First-principles data

[HSE06+D3(BJ)] C12H8O4S4 (C2221), biaxially strained by +1.2% in the (001) plane: computed lowest direct band-gap energy E_dir = 2.624 eV
[WC] wurtzite MgTe (P63mc): modulus of rigidity (Hill average) = 10.93 GPa, polycrystalline Young's modulus (Hill) = 29.82 GPa, elastic tensor component C11 = 52.13 GPa, elastic tensor component C12 = 30.91 GPa, elastic tensor component C13 = 26.61 GPa
[LDA (VWN)] Hf2Mn (I4/mmm): N(E) within ~0.2 eV of EF = 1.502 states/eV per atom, ⟨vF⟩ = 2.423 10⁵ m/s
[HSE12] Al6Sn5 (R-3c): computed VBM–CBM gap = 0.6 eV
[r²SCAN] Cd5SnSTeSe4 (Cm) (remark: doubtful: it includes the strain energy of another functional's geometry): E_form = -0.6 eV atom⁻¹
[HSE06@PBE] Li2MgCdF6 (P4/mmm): computed lowest direct band-gap energy E_dir = 7.123 eV
[r²SCAN] CdZn4Se3Te2 (Cm), biaxially strained by +1.6% in the (001) plane (remark: doubtful): direction-averaged hole mass mh (harmonic mean) = 0.278 m₀
[HSE12s] MgScS2 (R-3m): N(E) within ~0.2 eV of EF = 0.342 states/eV per atom, ⟨vF⟩ = 5.630 10⁵ m/s, modulus of rigidity (Hill average) = 59.98 GPa, polycrystalline Young's modulus (Hill) = 148.2 GPa, elastic tensor component C11 = 172.5 GPa, elastic tensor component C12 = 51.56 GPa
[DFT-LDA] B2 RuAl (Pm-3m), +0.8% biaxial strain in the (110) plane: cell volume per atom = 13 Å³/atom [lab value: unstrained RuAl (Pm-3m): volume 13.39 Å³/atom (diffraction)]
[GGA-PBEsol] Hf4ZrSe10, 2D form (remark: doubtful: the result may have an error that comes from the set-up or the analysis): CBM effective mass = 0.31 m₀
[r²SCAN+D3(BJ)] C4H9AsO4S (Pc) (remark: doubtful): direction-averaged hole mass mh (harmonic mean) = 1.669 m₀
[HSE] RuMn (P4/mmm) (remark: doubtful: it relaxed to a cell whose proportions differ from the given one's by over 8%): longitudinal wave speed cL in a polycrystal = 4.784 km s⁻¹, polycrystalline transverse sound velocity = 2.233 km s⁻¹, Debye temperature (elastic) = 304.1 K
[GGA-PBEsol] Cd2Hg4S3Se3 (P3m1): D_calc = 6.976 g/cm³, nearest-neighbor distance averaged over all atoms = 2.566 angstrom, lattice parameter a = 4.242 angstrom, cell length c = 20.78 angstrom, mean distance d_avg of the 4 nearest atoms from the Hg site = 2.599 angstrom
[HSE] NaLi3Au4Br8 (R-3m), biaxially strained by +2.4% in the (0001) plane: lattice parameter a = 8.633 angstrom, cell length c = 22.72 angstrom, D_calc = 4.997 g/cm³, nearest-neighbor distance averaged over all atoms = 2.515 angstrom, shortest center-to-vertex distance in the Li coordination polyhedron = 2.792 angstrom, longest center-to-vertex distance in the Li coordination polyhedron = 2.849 angstrom
[TASK] C14H22Cl2Cu2N4O2 (P-1), 6 GPa: computed VBM–CBM gap = 0.9 eV
[GGA-PBEsol] NpNi2Si2 (I4/mmm): magnetic moment per atom = 0.0 μB/atom
[GGA-PBEsol] Ni3AlAg2Cu9 (Cm): lattice parameter a = 4.470 angstrom, cell parameter along the b axis = 7.753 angstrom, cell length c = 10.55 angstrom, D_calc = 9.092 g/cm³, nearest-neighbor distance averaged over all atoms = 2.496 angstrom, ∠(a, c) of the conventional cell = 97.98 degrees
[N12] InAlAsSb (Pmmn): E_form = 0.0 eV atom⁻¹
[HSE] Cu2CdSiTe4 (Aem2): optical absorption threshold at 10 per micron = 2.097 eV, R(589 nm) = 31.37 %, refractive index n (λ = 589 nm) = 3.474, optical constant k at λ = 589 nm = 0.481, refractive index n (λ = 193 nm) = 1.873, optical constant k at λ = 193 nm = 2.145
[HSE] AlB2N2Sb (P3m1): computed VBM–CBM gap = 0.0 eV
[MACE-MPA-0 (machine-learned potential)] Ta3NbMo2 (I4/mmm), -0.5% biaxial strain in the (001) plane: energy difference ΔE with respect to the unstrained lattice = 1.139 meV/atom, ⟨σ∥⟩ (tension positive) = -2.132 GPa
[AM05] SrPd4O8 (R-3m), -3% biaxial strain in the (0001) plane (remark: doubtful: the average over energy may be far from the value at the Fermi level itself, and can even change the other way): N(E) within ~0.4 eV of EF = 0.848 states/eV per atom
[HSE] YHf2Al4 (I4/mmm), +1.6% biaxial strain in the (001) plane: computed VBM–CBM gap = 0.0 eV
[PET-OMat-S (machine-learned potential)] Mn2Co4AlSi (R-3m) (remark: without LO-TO splitting): highest Γ-point phonon frequency = 346 cm^-1